tetragonal Zn3P2, at 15 GPa
functional: DFT (r2SCAN)
calculated direct band gap: 0.575 eV
experimental value: Zn3P2 (P42/nmc) at ambient pressure: band gap = 1.5 eV

Zr2Si [No. 140]
functional: DFT (r2SCAN)
mean atomic volume: 19 Å³/atom
experimental value: volume = 19.29 Å³/atom (diffraction)

Pd5SnTe2 [No. 139]
functional: r2SCAN+D3(BJ)
E_form: -0.5 eV atom⁻¹

MnNbZn4 [No. 216]
functional: hybrid DFT (HSE06)
remark: doubtful: it includes the strain energy of another functional's geometry
E_form: 0.0 eV atom⁻¹

ordered Mg0.2Cd0.4Hg0.4Te [No. 119], +2% uniaxial deformation along [001]
functional: DFT (r2SCAN)
elastic strain energy: 0.965 meV per atom
σ (uniaxial, tension positive): 0.471 GPa

Nd3Pt2In3 [No. 189]
functional: SevenNet-0 (machine-learned potential)
bulk elastic modulus: 70 GPa

Fe7Ni [No. 139]
functional: DFT (r2SCAN)
bulk elastic modulus: 187 GPa

MgMnCo2 [R-3m], on the lattice of MgMnRh2
functional: HSEsol
net spin moment: 0.8 μB per atom

Sr2PtGe [No. 160]
functional: TM
remark: doubtful: the cell isn't fully relaxed
E_form: -0.6 eV atom⁻¹

IrPtNi2Al4 [I4mm], +3% uniaxial strain along [110], other dimensions held
functional: MACE-MPA-0 (machine-learned potential)
elastic strain energy: 7.923 meV per atom
σ (uniaxial, tension positive): 5.993 GPa

BaAg2GeSSe3 [No. 8], -2.25% [100] uniaxial strain, lateral dimensions fixed
functional: hybrid DFT (HSE06)
calculated direct band gap: 1.597 eV
elastic strain energy: 1.805 meV per atom
σ (uniaxial, tension positive): -0.985 GPa

R-Nb2O5 [C2/m], -1% biaxial strain in the (010) plane
functional: hybrid DFT (HSE06)
distance from O to its farthest first-shell neighbor: 2.164 Å
strain perpendicular to the (010) plane: 0.687 %

C6H11NO2 [No. 33], at 6 GPa
functional: MACE-MPA-0+D3(BJ) (machine-learned potential)
mean atomic volume: 7 Å³/atom

NpTeO5, sheet
functional: hybrid DFT (HSE06)
E_vac − E_VBM: 7.8 eV

RuGaCl6 [No. 148], (0001)-plane biaxial strain: +3%
functional: hybrid DFT (HSE06)
highest spin magnetic moment among all atomic sites: 0.812 μB
elastic strain energy: 6.773 meV per atom
⟨σ∥⟩ (tension positive): 1.611 GPa

Pd8Tl [I4/mmm], on the lattice of Pd8Al
functional: optB88-vdW
electronic DOS in a window of about ±0.2 eV centered on the Fermi energy: 1.120 states/eV per atom

C4Cl3CoO4Si [No. 146], +1.5% [11-20] uniaxial strain, lateral dimensions fixed
functional: r2SCAN+D3(BJ)
conduction-band effective mass: 7.12 m₀

WSe3O12 [C2], -2% uniaxial strain along [001]
functional: DFT (r2SCAN)
mean atomic volume: 10 Å³/atom

ordered Hf2CoAs0.75P0.25 [No. 8]
functional: DFT (r2SCAN)
E_form: -0.8 eV atom⁻¹

LuBr3 [No. 176]
functional: MS0
remark: doubtful
mh* (harmonic average over directions): 0.713 m₀

LaAgSbF [P4/nmm], -2% uniaxial strain along [001]
functional: AM05
electronic DOS in a window of about ±0.2 eV centered on the Fermi energy: 0.035 states/eV per atom

1:2 ordered perovskite Ba3MgTa2O9
functional: AM05
mean atomic volume: 14 Å³/atom
experimental value: volume = 13.65 Å³/atom (diffraction)

NaAg2AlBr6 [No. 225]
functional: DFT (PBEsol)
E_form: -0.6 eV atom⁻¹

SrRuO3 [I4/mcm]
functional: DFT (PBEsol)
mean atomic volume: 12 Å³/atom
experimental value: SrRuO3 (Pnma): volume = 12.08 Å³/atom (diffraction)

AuCu8 [No. 139]
functional: WC
electronic DOS in a window of about ±0.2 eV centered on the Fermi energy: 0.271 states/eV per atom

Mn4Ni5 [No. 139], (001)-plane biaxial strain: -3%
functional: MEAM (force field)
remark: not the ground state
mean atomic volume: 11 Å³/atom

FeAgCu2 [No. 119]
functional: MACE-MPA-0 (machine-learned potential)
remark: without LO-TO splitting
maximum zone-center phonon frequency (no LO-TO splitting): 214 1/cm

Ag2TlNbO4 [No. 121]
functional: SCAN
remark: doubtful: it relaxed to a cell whose proportions differ from the given one's by over 8%
conduction-band effective mass: 0.65 m₀

Zr3Ta3In2 [No. 107], lattice parameters set to Ta3Nb3In2 values
functional: DFT (PBEsol)
bulk elastic modulus: 183 GPa

Ga3PBi2 [No. 123], lattice parameters set to In3PBi2 values
functional: HISS
electronic DOS in a window of about ±0.2 eV centered on the Fermi energy: 0.445 states/eV per atom

Hf5As4 [I4/m]
functional: DFT (r2SCAN)
mean atomic volume: 22 Å³/atom

Ta4IrZn3 [No. 47]
functional: OFR2
calculated energy gap: 0.0 eV